First-principles data

## Ag-In-Ga compound Ag5InGa2 [#71]
r2SCAN results
volume-normalised absorption cross-section of a small spherical particle in water over 400–700 nm: 11 μm²/μm³
volume-normalised absorption cross-section of a small spherical particle in water over 700–1350 nm: 2.1 μm²/μm³

## InNpO4 [Cmmm]
r2SCAN results
mean atomic volume: 14 Å³/atom

## barium bismuth ruthenium oxide Ba2BiRuO6 [#194]
r2SCAN results
E_above_hull: 26 meV per atom
cohesive energy of the solid: 4.99 eV per atom
density: 7.03 g cm⁻³
heat of formation with spin-orbit effects included: -1.973 eV per atom

## Sc-Ir-Al compound Sc4Ir3Al [#123]
r2SCAN results
spectral extent of optical hyperbolicity: 0.00 eV
mean imaginary dielectric constant ε₂ due to interband transitions at wavelengths of 800 to 2500 nm: 42

## SrNiPdSn2 [I-4m2]
r2SCAN results
mean imaginary dielectric constant ε₂ due to interband transitions at wavelengths of 800 to 2500 nm: 17

## Sc-Ni-Cu compound Sc5NiCu4 [#123]
r2SCAN results
wavelength at the reflectance minimum: 460 nm
dip reflectance: 30 %

## potassium sodium cerium selenide K4NaCe3Se8 [#166]
r2SCAN+rVV10 results
m(Ce): 0.42 μB

## Sr8Ga2P [C2/m]
r2SCAN results
logarithmic volume derivative of the magnetic moment: 0.52
bulk modulus of elasticity: 15.5 GPa

## La-Mg-Al compound LaMg9Al2 [#141]
r2SCAN results
reflectance at 450 nm: 73 %
reflectance at 550 nm: 75 %
reflectance at 633 nm: 74 %
reflectance at 650 nm: 74 %

## Sr5Pu3O12 [P-62m]
HSE06 results
computed electronic band gap: 0.0 eV

## ScNb3Ru4 [Pmmm]
r2SCAN results
Nb–Ru nearest-neighbor distance: 2.70 Å
Sc–Ru nearest-neighbor distance: 2.75 Å

## tungsten manganese phosphide WMn2P12 [#15]
r2SCAN results
elastic stiffness C44: 123 GPa
elastic stiffness C55: 155 GPa
elastic stiffness C66: 137 GPa
elastic stiffness C15: 10.5 GPa
elastic stiffness C25: 11.3 GPa
elastic stiffness C35: -7.2 GPa

## VMoSe4 [P-6m2]
r2SCAN+rVV10 results
effective density of states in the valence band at 300 K: 3.5e+19 cm⁻³
separation of the two highest valence bands in the VBM spin channel: 0.27 eV
splitting between the highest spin-up and highest spin-down valence states: 0.01 eV

## lanthanum copper scandium telluride La2CuScTe5 [#36]
r2SCAN+rVV10 results
barycentre of the filled part of the Sc 3d band referenced to the valence band edge Ev: -2.52 eV
occupation n_5s per Te atom: 1.7
barycentre of the filled part of the Te 5s band referenced to the valence band edge Ev: -11.19 eV
occupation n_5p per Te atom: 4.5
barycentre of the filled part of the Te 5p band referenced to the valence band edge Ev: -2.82 eV

## Ag8Te2S [#12]
r2SCAN results
computed band gap including spin-orbit coupling: 0.00 eV

## CH8BeF4LiNO [#14]
r2SCAN+rVV10 shifted to the HSE06 gap results
threshold energy for direct absorption of 1 per micrometer: 8.41 eV
computed absorption threshold measured from the band-gap energy: 0.39 eV
threshold energy for direct absorption of 10 per micrometer: 9.87 eV
α at 589 nm (direct transitions only): 0.00 per μm
ideal solar conversion efficiency of a 0.5 micron thick PV cell without phonon-assisted absorption: 0.0 %

## Ba-Sr-Au compound BaSr3Au2 [#12]
r2SCAN results
mean atomic volume: 40 Å³/atom

## titanium niobium ruthenium boride TiNb5Ru10B4 [#83]
r2SCAN results
occupation n_3d per Ti atom: 2.7
occupied Ti 3d band center relative to the Fermi level: -2.54 eV
occupation n_4d per Nb atom: 4.0
occupied Nb 4d band center relative to the Fermi level: -2.97 eV
occupation n_4d per Ru atom: 7.2
occupied Ru 4d band center relative to the Fermi level: -3.16 eV

## La-Rh-Ga compound La2RhGa [#11]
r2SCAN results
elastic stiffness C46: -1.1 GPa

## copper vanadium oxide Cu3VO6 [#36]
r2SCAN results
band-gap shift per unit pressure: -21.5 meV/GPa
computed volumetric deformation potential of the energy gap: 1.04 eV
computed volume deformation potential of the minimum direct band gap: 0.62 eV
logarithmic volume derivative of the magnetic moment: 0.10
bulk modulus of elasticity: 48.5 GPa

## Hf6MnIr5 [Immm]
r2SCAN results
magnetic moment per atom: 0.0 μ_B/atom

## Rb2Pb2Se2S [C2/m]
r2SCAN+rVV10 results
Se-site Vzz: 8.94 ×10²¹ V/m²
asymmetry parameter η of the Se EFG tensor: 0.03
S-site Vzz: 8.50 ×10²¹ V/m²
asymmetry parameter η of the S EFG tensor: 0.48
magnitude of the S quadrupole coupling constant: 14.3 MHz
position of the highest-frequency peak in the sulfur NQR spectrum: 7.40 MHz

## Hf-Zr-Fe compound HfZr4Fe5 [#123]
r2SCAN results
Fermi-level density of states: 0.41 per eV per atom

## bismuth gold sulfide BiAuS2 [#8]
r2SCAN+rVV10 results
formation energy from the elements: -0.2 eV per atom

## ScNbB4 [Immm]
r2SCAN results
ε2 at 3 eV excluding the intraband (Drude) term: 12
ε2 at 5 eV excluding the intraband (Drude) term: 9.4

## Rb2Po5 [#12]
r2SCAN+rVV10 results
shortest Po–Po distance: 3.08 Å
Rb–Po nearest-neighbor distance: 3.79 Å

## sodium barium bismuth arsenide Na3Ba3Bi2As [#189]
r2SCAN+rVV10 results
As-site Vzz: 2.90 ×10²¹ V/m²
asymmetry parameter η of the As EFG tensor: 0.00
magnitude of the As quadrupole coupling constant: 21.8 MHz
position of the highest-frequency peak in the arsenic NQR spectrum: 10.9 MHz

## Ta-Co-Pd compound TaCo4Pd [#216]
r2SCAN results
colour parameter L*: 79
a* (CIELAB colour): 4
color parameter b*: -2
chroma in the CIE L*a*b* colour space: 4

## PbGeO3 [Pm-3m]
r2SCAN results
compression modulus: 193 GPa
measured: bulk modulus 196 GPa (powder, Birch-Murnaghan fit to diamond-anvil-cell P-V data)

## Ce-Ni compound CeNi2 [#227]
r2SCAN results
Ce-site Vzz: 0.00 ×10²¹ V/m²
Ni-site Vzz: -3.17 ×10²¹ V/m²
asymmetry parameter η of the Ni EFG tensor: 0.00
magnitude of the Ni quadrupole coupling constant: 12.4 MHz
position of the highest-frequency peak in the nickel NQR spectrum: 6.20 MHz

## Sr-Ca-Ag compound SrCa12Ag6 [#204]
r2SCAN results
ε2 at 3 eV excluding the intraband (Drude) term: 2.6
ε2 at 5 eV excluding the intraband (Drude) term: 2.4

## K6H5Cl [#12]
r2SCAN results
me* at 10° from [101]: 0.89 m_0
me* at 11° from [10−1]: 1.1 m_0
me* along b: 1.1 m_0